Computed values

With r²SCAN, we obtain for trigonal silicon diselenide (P3$_{2}$21) (remark: without LO-TO splitting) a highest phonon wavenumber at q = 0 (without LO–TO splitting) of 437 1/cm. Experiment gives SiSe2 (bulk chain structure of edge-sharing tetrahedra, Ibam) a highest zone-centre phonon of 515 cm⁻¹ (Raman).
With r²SCAN, we obtain for monoclinic CuHg$_{2}$GaTe$_{3}$S (Cm) (+3.6% biaxial (001) strain at constant perpendicular cell length) (remark: without LO-TO splitting) a highest phonon wavenumber at q = 0 (without LO–TO splitting) of 263 1/cm.
With r²SCAN, we obtain for rhombohedral KLu$_{2}$FeO$_{6}$ (R$\bar{3}$) (remark: without LO-TO splitting) a highest phonon wavenumber at q = 0 (without LO–TO splitting) of 706 1/cm.
Calculations on In7P4Sb3 (R3m) with GGA-PBEsol (remark: without LO-TO splitting) yield a highest phonon wavenumber at q = 0 (without LO–TO splitting) of 310 1/cm.
With r²SCAN, we obtain for post-perovskite calcium stannate (remark: without LO-TO splitting) a highest phonon wavenumber at q = 0 (without LO–TO splitting) of 695 1/cm.
With GGA-PBEsol, we obtain for orthorhombic SiGe (Fmmm) (remark: without LO-TO splitting) a highest phonon wavenumber at q = 0 (without LO–TO splitting) of 482 1/cm. Measurements on Si0.5Ge0.5 (diamond-type random alloy, Fd-3m) find a highest zone-centre phonon of 490 cm⁻¹ (film, 300 K, Raman scattering).
Calculations on monoclinic Mg$_{2}$ZrTiO$_{6}$ (C2/m) with rigid-ion Morse (force field) (remark: without LO-TO splitting) yield a highest phonon wavenumber at q = 0 (without LO–TO splitting) of 885 1/cm.
With GGA-PBEsol, we obtain for orthorhombic cobalt monosilicide (Pnma) (remark: without LO-TO splitting) a highest phonon wavenumber at q = 0 (without LO–TO splitting) of 465 1/cm. As measured, CoSi (B20 cubic, P213) has a highest zone-centre phonon of 423.4 cm⁻¹ (single crystal, 40 K, inelastic neutron scattering).
With r²SCAN, we obtain for monoclinic In$_{2}$Al$_{2}$N$_{3}$P (Cm) (remark: without LO-TO splitting) a highest phonon wavenumber at q = 0 (without LO–TO splitting) of 686 1/cm.
With PET-MAD-S 1.6 (machine-learned potential), we obtain for CsLi₂AsBr₆ (R3̄, rhombohedral) (remark: without LO-TO splitting) a highest phonon wavenumber at q = 0 (without LO–TO splitting) of 279 1/cm.
Calculations on tetragonal Cu$_{3}$ZnAl$_{2}$ (P4/mmm) with GAM (remark: without LO-TO splitting) yield a highest phonon wavenumber at q = 0 (without LO–TO splitting) of 310 1/cm.
With WC, we obtain for BaAg2Ga2 (I4/mmm) (remark: without LO-TO splitting) a highest phonon wavenumber at q = 0 (without LO–TO splitting) of 197 1/cm.
With rev-vdW-DF2, we obtain for trigonal LaPtI (P$\bar{3}$m1) (+2.25% biaxial (0001) strain at constant perpendicular cell length) (remark: without LO-TO splitting) a highest phonon wavenumber at q = 0 (without LO–TO splitting) of 162 1/cm.
Calculations on orthorhombic GaAl$_{4}$P$_{5}$ (Imm2) with PET-MAD-S 1.6 (machine-learned potential) (remark: without LO-TO splitting) yield a highest phonon wavenumber at q = 0 (without LO–TO splitting) of 451 1/cm.
Calculations on monoclinic Zn$_{2}$Ge$_{2}$P$_{3}$Sb (C2) with GGA-PBEsol (remark: without LO-TO splitting) yield a highest phonon wavenumber at q = 0 (without LO–TO splitting) of 366 1/cm.
With PET-OMat-S (machine-learned potential), we obtain for rhombohedral Cd$_{2}$Zn$_{3}$SSe$_{4}$ (R3m) (remark: without LO-TO splitting) a highest phonon wavenumber at q = 0 (without LO–TO splitting) of 299 1/cm.
With rVV10, we obtain for trigonal HfSSe (P3m1) ((0001)-plane biaxial strain: -0.8%) (remark: without LO-TO splitting) a highest phonon wavenumber at q = 0 (without LO–TO splitting) of 313 1/cm.
With PET-OMat-S (machine-learned potential), we obtain for hexagonal TiCoGe (P$\bar{6}$2m) (-2.4% [11$\bar{2}$0] uniaxial strain) (remark: without LO-TO splitting) a highest phonon wavenumber at q = 0 (without LO–TO splitting) of 312 1/cm.
Calculations on B2 CoFe (Pm$\bar{3}$m) ((111)-plane biaxial strain: -1%) with EAM (force field) (remark: without LO-TO splitting) yield a highest phonon wavenumber at q = 0 (without LO–TO splitting) of 304 1/cm.
Calculations on LaAuO2 (R-3m) (at 12 GPa) with GGA-PBEsol (remark: without LO-TO splitting) yield a highest phonon wavenumber at q = 0 (without LO–TO splitting) of 708 1/cm.
With GGA-PBEsol, we obtain for cubic RhCu (Pm$\bar{3}$m) (remark: without LO-TO splitting) a highest phonon wavenumber at q = 0 (without LO–TO splitting) of 249 1/cm.
Calculations on In5NP3As (Imm2) with r²SCAN (remark: without LO-TO splitting) yield a highest phonon wavenumber at q = 0 (without LO–TO splitting) of 400 1/cm.
Calculations on AgHfPd (P4/nmm) with GGA-PBEsol (remark: without LO-TO splitting) yield a highest phonon wavenumber at q = 0 (without LO–TO splitting) of 170 1/cm.
Calculations on cubic aluminum nitride (Fm$\bar{3}$m) (-3.6% biaxial (001) strain at constant perpendicular cell length) with AM05 (remark: without LO-TO splitting) yield a highest phonon wavenumber at q = 0 (without LO–TO splitting) of 613 1/cm. As measured, AlN (F-43m) has a highest zone-centre phonon of 646 cm⁻¹ (film, infrared spectroscopic ellipsometry).
Calculations on rhombohedral NiVF$_{6}$ (R$\bar{3}$) with GGA-PBEsol (remark: not the ground state; without LO-TO splitting) yield a highest phonon wavenumber at q = 0 (without LO–TO splitting) of 564 1/cm.
Calculations on tetragonal AgHg$_{2}$GaTe$_{4}$ (I$\bar{4}$2m) ((001)-plane biaxial strain: -2.4%) with PET-OMAD-S+D3(BJ) (machine-learned potential) (remark: without LO-TO splitting) yield a highest phonon wavenumber at q = 0 (without LO–TO splitting) of 206 1/cm.
Calculations on Mg2PSb3 (Cmc21) with r²SCAN (remark: without LO-TO splitting) yield a highest phonon wavenumber at q = 0 (without LO–TO splitting) of 328 1/cm.
With GGA-PBEsol, we obtain for orthorhombic AgCNS ((001)-plane biaxial strain: -3%) (remark: without LO-TO splitting) a highest phonon wavenumber at q = 0 (without LO–TO splitting) of 2141 1/cm. As measured, unstrained AgCNS (C2/c) has a highest zone-centre phonon of 2150 cm⁻¹ (powder, Raman).
Calculations on tetragonal Ga$_{4}$PAs$_{2}$Sb (P$\bar{4}$m2) with GFN1-xTB (tight binding) (remark: without LO-TO splitting) yield a highest phonon wavenumber at q = 0 (without LO–TO splitting) of 301 1/cm.
Calculations on trigonal Pb$_{3}$Hf$_{2}$TiO$_{9}$ (P3m1) with MACE-MPA-0 (machine-learned potential) (remark: without LO-TO splitting) yield a highest phonon wavenumber at q = 0 (without LO–TO splitting) of 763 1/cm.
With r²SCAN, we obtain for Cu2Sb-type manganese aluminum germanide (P4/nmm) (+1% [001] uniaxial strain) (remark: without LO-TO splitting) a highest phonon wavenumber at q = 0 (without LO–TO splitting) of 333 1/cm.
Calculations on cubic Ag$_{3}$Ga (Pm$\bar{3}$m) ((111)-plane biaxial strain: -0.8%) with GGA-PBEsol (remark: without LO-TO splitting) yield a highest phonon wavenumber at q = 0 (without LO–TO splitting) of 179 1/cm.